chalcopyrite zinc tin phosphide (I-42d, #122)
functional: r2SCAN
atomic volume: 22.6 A^3/atom

delta-Pd2Al3
functional: MEAM (force field)
atomic volume: 14.8 A^3/atom

orthorhombic Co5Pt (Cmmm, #65)
functional: HSE06
atomic volume: 12.6 A^3/atom

Pb5SnS5Te (P3m1)
functional: MACE-MPA-0 (machine-learned potential)
atomic volume: 29.4 A^3/atom

In5AlP2As4 (R3)
functional: PBEsol
atomic volume: 26.2 A^3/atom

hexagonal lead monoxide (PbO) (P63/mmc, #194)
functional: optB88-vdW
atomic volume: 18.5 A^3/atom
expt.: PbO (P4/nmm): volume 19.65 Å³/atom (30 K, diffraction)

monoclinic In2GaP2Sb (Cm, #8)
functional: PET-OMat-S (machine-learned potential)
atomic volume: 27.4 A^3/atom

monoclinic BaSr2Tl3S3Cl3 (Cm, #8), -1% biaxial strain in the (001) plane
functional: PET-OMAD-S (machine-learned potential)
atomic volume: 30.7 A^3/atom

orthorhombic RhGeO4 (Cmmm, #65), +2% uniaxial strain along [010]
functional: r2SCAN
atomic volume: 10.1 A^3/atom

cubic ZrIrCoAl (F-43m, #216)
functional: HSE06
atomic volume: 15.2 A^3/atom

tetragonal ReAlPb (P4/nmm, #129)
functional: PET-OMAD-S (machine-learned potential)
atomic volume: 18.7 A^3/atom

rhombohedral silicon dioxide (SiO2) (R32, #155), at 5 GPa
functional: BKS (force field)
atomic volume: 14.6 A^3/atom
expt.: SiO2 (P3221) at ambient pressure: volume 12.55 Å³/atom (diffraction)

wurtzite zinc(II) selenide, -3% biaxial strain in the (10-10) plane
functional: r2SCAN
atomic volume: 22.0 A^3/atom
expt.: unstrained ZnSe (P63mc): volume 22.39 Å³/atom (diffraction)

rhombohedral Si9C (R3m, #160)
functional: HISS
atomic volume: 17.9 A^3/atom

rhombohedral LuCuSe2 (R-3m, #166)
functional: LDA
atomic volume: 25.7 A^3/atom

PtAl (Pnma)
functional: HSE06
atomic volume: 15.1 A^3/atom